With SevenNet-0 (machine-learned potential), we obtain for HfPt2 (Cmcm) a K_0 of 186 GPa.
With DFT-PBEsol, we obtain for BeCd3Se2Te2 (Pmm2) a K_0 of 51 GPa.
With vdW-DF, we obtain for ZrSn₂S₆ (R3̄) (remark: without LO-TO splitting) a top zone-centre optical mode of 303 cm-1.
Calculations on copper germanium sulfide (Cu₂GeS₃) (Imm2) (under uniaxial strain of -1.5% in the [010] direction) with DFT-r2SCAN yield a near-Fermi-level density of states (DOS, window half-width ≈ 0.2 eV) of 0.067 states/eV per atom, an energy relative to the unstrained structure of 1.468 meV per atom and a stress along the uniaxial loading direction (positive for tension) of -1.701 GPa.
Calculations on BaHgAsH (P4/nmm) (-1.5% biaxial strain in the (001) plane, other dimensions held) with HSE03 (remark: doubtful: it relaxed to a cell whose proportions differ from the given one's by over 8%) yield a lowest zone-center optical phonon frequency (negative if imaginary) of 11.34 cm-1.
Calculations on rutile SnO2 (P42/mnm) (-0.75% biaxial strain in the (100) plane) with DFT-HSE06 yield a calculated VBM–CBM gap of 2.9 eV. Measurements on unstrained SnO2 (P42/mnm) find an optical gap of 3.63 eV (powder, diffuse reflectance).
With DFT-PBEsol, we obtain for CuZn₂GaTe₄ (I4̄2m) (+1.6% (100) biaxial strain, out-of-plane dimension fixed) a lowest zone-center optical phonon frequency (negative if imaginary) of 57.01 cm-1.
Calculations on LiMgHgP (F4̄3m) with DFT-PBEsol yield a K_0 of 57 GPa.